## orthorhombic La<sub>2</sub>Ni<sub>2</sub>Ge in Immm
DFT-r2SCAN results
mean atomic volume: 20.2 A^3/atom

## cubic Mg<sub>3</sub>CdO<sub>4</sub> in P-43m
r2SCAN+rVV10 results
theoretical density: 4.05 g/cc
decomposition energy (negative if stable): 168 meV per atom
crystal binding energy relative to isolated atoms: 4.70 eV per atom

## Li4V5O10 in P-1
r2SCAN+U results
magnetization M: 0.00 μB per atom

## orthorhombic RuIr<sub>2</sub> in Immm, (110)-oriented surface
DFT-r2SCAN results
vacuum work function: 5.37 eV

## orthorhombic (NH<sub>4</sub>)<sub>2</sub>Mg<sub>3</sub>(SO<sub>4</sub>)<sub>3</sub>(OH)<sub>2</sub>·2H<sub>2</sub>O in Cmc2<sub>1</sub>
r2SCAN+rVV10 results
mean atomic volume: 8.6 A^3/atom
expt.: volume = 8.91 Å³/atom (296 K, diffraction)

## CsGaS2-mC16 in C2/c
DFT-r2SCAN results
theoretical density: 3.51 g/cc
decomposition energy (negative if stable): 12 meV per atom
crystal binding energy relative to isolated atoms: 3.61 eV per atom

## monoclinic HfWO<sub>4</sub> in P2/c, (22-1)-oriented surface
DFT-r2SCAN results
remark: perhaps lowered by a distortion
specific surface energy: 0.81 J m-2

## Tl2Cu2ZrTe4 in C2/m, (40-3) surface
r2SCAN+rVV10 results
specific surface energy: 0.35 J m-2